Simulation summary

| crystal | space group | system | lab value | functional | result |
|---|---|---|---|---|---|
| BaMgAu | P4/nmm | - | - | r2SCAN+rVV10 | density of states within about 0.2 eV of the Fermi level 0.679 states/eV per atom |
| CoPd₃ | P6₃/mmc | - | CoPd3 (phase not stated): ordered moment 1.92 μB (for Co, neutron diffraction) | PBEsol+SOC | density of states within about 0.2 eV of the Fermi level 1.420 states/eV per atom; largest spin moment on one atom 2.102 μB; largest orbital moment on one atom, in size 0.127 μB |
| ZnHg₂S₃ | P3̄m1 | - | - | LDA (VWN) | density of states within about 0.2 eV of the Fermi level 0.420 states/eV per atom |
| NbTiN₂ | P4/mmm | -1.6% biaxial strain in the (001) plane | - | vdW-DF-cx | density of states within about 0.2 eV of the Fermi level 0.463 states/eV per atom; mean Fermi velocity 7.647 10⁵ m/s; mean in-plane stress, positive in tension -12.57 GPa |
| MgPt2Al | P4/mmm | +1% uniaxial strain along [001], other dimensions held | - | LDA | density of states within about 0.2 eV of the Fermi level 0.294 states/eV per atom; mean Fermi velocity 7.188 10⁵ m/s; energy relative to the unstrained cell 0.949 meV/atom; uniaxial stress, positive in tension 2.247 GPa |
| In | Pa-3 | - | - | HSE | density of states within about 0.2 eV of the Fermi level 0.438 states/eV per atom |
| InCo₂FeN | P4/mmm | - | - | AM05 | density of states within about 0.2 eV of the Fermi level 1.118 states/eV per atom; spin polarisation near the Fermi level -40.41 %; largest spin moment on one atom 1.624 μB |
| Al₅Ni₂Hf | I4/mmm | -1.5% biaxial strain in the (001) plane | - | r²SCAN | density of states within about 0.2 eV of the Fermi level 0.271 states/eV per atom; energy relative to the unstrained cell 5.510 meV/atom; mean in-plane stress, positive in tension -4.086 GPa |
| Y₂Mg | I4/mmm | +1.5% biaxial strain in the (100) plane | - | GGA-PBEsol | density of states within about 0.2 eV of the Fermi level 1.510 states/eV per atom; mean Fermi velocity 1.949 10⁵ m/s; energy relative to the unstrained cell 2.777 meV/atom; mean in-plane stress, positive in tension 0.924 GPa |
| Al₅N₃PAs | R3m | - | - | OFR2 | density of states within about 0.2 eV of the Fermi level 0.108 states/eV per atom |
| Mo₃Ta₄ | I4mm | - | - | GGA-PBEsol | density of states within about 0.2 eV of the Fermi level 0.792 states/eV per atom; energy relative to the C2/m structure 38.96 meV/atom |
| ordered Ge₀.₅Si₃.₅C | Imm2 | +0.75% shear strain between [010] and [001] | - | HSE12s | density of states within about 0.2 eV of the Fermi level 0.043 states/eV per atom; energy relative to the unstrained cell 0.315 meV/atom; shear stress 0.863 GPa |
| RuPt2NiAl4 | Cmmm | -1% biaxial strain in the (010) plane | - | LDA | density of states within about 0.2 eV of the Fermi level 0.303 states/eV per atom |
| Cu₆CaAs₂ | P4/mmm | +2.25% shear strain between [110] and [001] | - | GGA-PBEsol | density of states within about 0.2 eV of the Fermi level 0.314 states/eV per atom; energy relative to the unstrained cell 0.834 meV/atom; shear stress 0.769 GPa |
| Ta₂NbGe₂Si₄ | Fmm2 | - | - | r²SCAN | density of states within about 0.2 eV of the Fermi level 0.282 states/eV per atom; shear modulus (Hill average) 142.5 GPa; Young's modulus (Hill average) 336.8 GPa; Poisson's ratio (Hill average) 0.182; longitudinal speed of sound in a polycrystal 6.487 km/s; transverse speed of sound in a polycrystal 4.045 km/s |
| Pt6Ag2Zn | Fmmm | +3.6% biaxial strain in the (001) plane | - | HISS | density of states within about 0.2 eV of the Fermi level 0.487 states/eV per atom; energy relative to the unstrained cell 28.40 meV/atom; mean in-plane stress, positive in tension 7.219 GPa |
| D03 Fe₃Si | - | - | ordered moment 1.35 μB (DO3 ordered, for Fe, polarized neutron diffraction) | LDA | density of states within about 0.2 eV of the Fermi level 1.119 states/eV per atom; mean Fermi velocity 1.616 10⁵ m/s; spin polarisation near the Fermi level 39.45 %; largest spin moment on one atom 2.327 μB |
| SnNb | I4/mmm | -0.8% uniaxial strain along [001] | - | GGA-PBEsol | density of states within about 0.2 eV of the Fermi level 0.732 states/eV per atom; mean Fermi velocity 3.614 10⁵ m/s; energy relative to the unstrained cell 0.886 meV/atom; uniaxial stress, positive in tension -1.488 GPa |
| Ni₂Fe₂Co₃Mn | P4̄m2 | on the lattice of MnCo3Pt2Ni2 | - | MS-B86bl | density of states within about 0.2 eV of the Fermi level 0.656 states/eV per atom; spin polarisation near the Fermi level -51.47 %; largest spin moment on one atom 3.610 μB |
| Ag₃RhSr₄ | R3̄m | on the lattice of Ca4RhAg3 | - | r²SCAN | density of states within about 0.2 eV of the Fermi level 0.492 states/eV per atom; shear modulus (Hill average) 24.03 GPa; Young's modulus (Hill average) 64.89 GPa; elastic constant C11 108.1 GPa; elastic constant C12 58.91 GPa; elastic constant C13 49.93 GPa |
| PdMn₅ | Amm2 | - | - | GGA-PBEsol | density of states within about 0.2 eV of the Fermi level 1.254 states/eV per atom |
| Ag₆Au₂Ti | P1̄ | on the lattice of MnAu2Ag6 | - | GGA-PBEsol | density of states within about 0.2 eV of the Fermi level 0.469 states/eV per atom |
| Al₃Cu₃Ag₂Ni₂ | Cm | at 3 GPa | - | GGA-PBEsol | density of states within about 0.2 eV of the Fermi level 0.381 states/eV per atom |
| SnFe₃ | P6₃/mmc | - | ordered moment 2.27 μB (single crystal, for Fe, 2 K, SQUID saturation magnetisation per Fe) | AM05 | density of states within about 0.2 eV of the Fermi level 0.681 states/eV per atom; spin polarisation near the Fermi level -10.86 %; largest spin moment on one atom 2.210 μB |
| Al₂V₅C₃ | R3̄m | - | - | r²SCAN | density of states within about 0.2 eV of the Fermi level 0.501 states/eV per atom |
| La3RuGa | Fmmm | +4.5% shear strain between [001] and [100] | - | SCAN+rVV10 | density of states within about 0.2 eV of the Fermi level 0.642 states/eV per atom |
| Zr₄LiC₂Bi | P6̄m2 | - | - | SOGGA | density of states within about 0.2 eV of the Fermi level 0.592 states/eV per atom |
| Co₂ZrLaGe₂ | P3̄m1 | - | - | r²SCAN | density of states within about 0.2 eV of the Fermi level 0.604 states/eV per atom |
| MoSnS₂Se₂ | Pm | at 4 GPa | - | rVV10 | density of states within about 0.2 eV of the Fermi level 0.390 states/eV per atom |
| AlCu₂Sr₂ | R3̄m | +2.4% biaxial strain in the (0001) plane | - | LDA | density of states within about 0.2 eV of the Fermi level 0.672 states/eV per atom |
| γ′-Co₄N | - | at 4 GPa | Co4N (Pm-3m): ordered moment 1.43 μB (film, for Co, 300 K, XMCD) | GGA-PBEsol | density of states within about 0.2 eV of the Fermi level 1.338 states/eV per atom; spin polarisation near the Fermi level -77.73 %; largest spin moment on one atom 1.890 μB |
| In₂ScTe₄ | R3̄m | - | - | r2SCAN+D3(BJ) | density of states within about 0.2 eV of the Fermi level 0.487 states/eV per atom |